First-principles data

SOGGA run on trigonal selenium finished: calculated band gap = 0.81 eV; vs lab value: band gap 1.8 eV (0 K)
PET-OMAD-S+D3(BJ) (machine-learned potential) run on indium antimonide, +2% [110] uniaxial strain, lateral dimensions fixed finished: lowest optical-branch frequency at the BZ center (negative for an imaginary mode) = 178.5 cm⁻¹
optB88-vdW run on Rh2CuAl (P4/mmm) finished: density of electronic states g(E) within roughly 0.2 eV on either side of the Fermi level = 0.982 states/eV per atom, mean Fermi speed = 2.864 10⁵ m/s
DFT-PBEsol run on Y2CuO2 (I4/mmm) finished: formation energy = -2.35 eV atom⁻¹
DFT-PBEsol run on NbPt (P4/mmm) finished: C13 = 186.5 GPa, C33 = 435.7 GPa, C44 = 168.8 GPa, Hill-averaged Poisson ratio = 0.286, polycrystalline P-wave velocity = 5.326 km/s, polycrystalline transverse sound velocity = 2.915 km/s
rVV10 run on In2Sb2TeS3Se2 (Pm) (remark: doubtful: the cell and its end members may not have kept one structure) finished: formation energy referenced to the P21/m phases of InSbS2Se and InSbTe2Se = 40.47 meV atom⁻¹
PET-OMAD-S (machine-learned potential) run on Ba2ZrPbO6 (I4/m, no. 87) finished: average volume per atom = 15.1 Å3/atom
DFT-HSE06 run on WVZrSnS8 (P-1, no. 2) finished: lowest optical-branch frequency at the BZ center (negative for an imaginary mode) = -50.82 cm⁻¹
rVV10 run on NbW3O8 (R3m, no. 160) finished: compression modulus = 108 GPa
MS0 run on HfNiCuIn (F-43m, no. 216), ε_biax = -1% in the (001) plane finished: density of electronic states g(E) within roughly 0.2 eV on either side of the Fermi level = 0.398 states/eV per atom, mean Fermi speed = 4.641 10⁵ m/s, E_strain = 1.230 meV atom⁻¹, avg. in-plane stress (+ = tension) = -1.348 GPa
DFT-HSE06 run on Ga5Al2SbAs6 (R3m, no. 160), uniaxial strain ∥ [11-20]: +2% finished: average volume per atom = 24.0 Å3/atom
B1WC run on Zn3AsBr2Cl (Pm, no. 6) (remark: doubtful: it includes the strain energy of another functional's geometry) finished: formation energy referenced to the Pm phases of Zn3AsCl3 and Zn3AsBr3 = -5.099 meV atom⁻¹
DFT-r2SCAN run on Ga2AlBN4 (P3m1, no. 156) finished: orientationally averaged effective hole mass (harmonic average) = 0.624 mₑ
rVV10 run on Hf3Se4Te2 (P-3m1) finished: formation energy = -1.10 eV atom⁻¹
PET-OMAD-S (machine-learned potential) run on ordered Sn1.5Ge1.5Pb (R3m, no. 160) finished: polycrystalline shear modulus in the Voigt-Reuss-Hill approximation = 18.56 GPa, Hill-averaged Young's modulus = 48.53 GPa, C11 = 70.20 GPa, C12 = 29.83 GPa, C13 = 25.61 GPa, C33 = 75.63 GPa
DFT-PBEsol run on Ba2Cu3S5 (Cmmm, no. 65) finished: cell parameter a = 4.582 Å, lattice constant b = 23.40 Å, c = 4.295 Å, calculated density = 4.512 g/cc, average nearest-neighbor distance = 2.412 Å, minimum first-shell coordination distance d_min of S = 2.208 Å
DFT (LDA) run on Cd2AgZn (P4mm, no. 99), with the lattice vectors of Au2AgZn finished: density of electronic states g(E) within roughly 0.2 eV on either side of the Fermi level = 0.194 states/eV per atom
DFT (LDA) run on CsScS2O8 (P-3m1, no. 164) finished: average volume per atom = 16.0 Å3/atom
DFT-HSE06 run on GaWCN (P3m1, no. 156) finished: density of electronic states g(E) within roughly 0.2 eV on either side of the Fermi level = 0.191 states/eV per atom, mean Fermi speed = 5.683 10⁵ m/s
LAK run on LaTa2Ru3 (P4/mmm) finished: average volume per atom = 18.8 Å3/atom
DFT-r2SCAN run on beta-tin nitride (remark: doubtful) finished: orientationally averaged effective hole mass (harmonic average) = 2.594 mₑ
SevenNet-l3i5 (machine-learned potential) run on ordered Ga0.25In0.75As (P-3m1, no. 164) finished: formation energy = -0.02 eV atom⁻¹
WC run on SbTaO4 (I41/a, no. 88) finished: average volume per atom = 12.7 Å3/atom; vs lab value: SbTaO4 (Pnna): volume 13.37 Å³/atom (diffraction)
rev-vdW-DF2 run on YScAu2Ge2 (P3m1), -0.8% biaxial strain in the (0001) plane finished: average volume per atom = 19.6 Å3/atom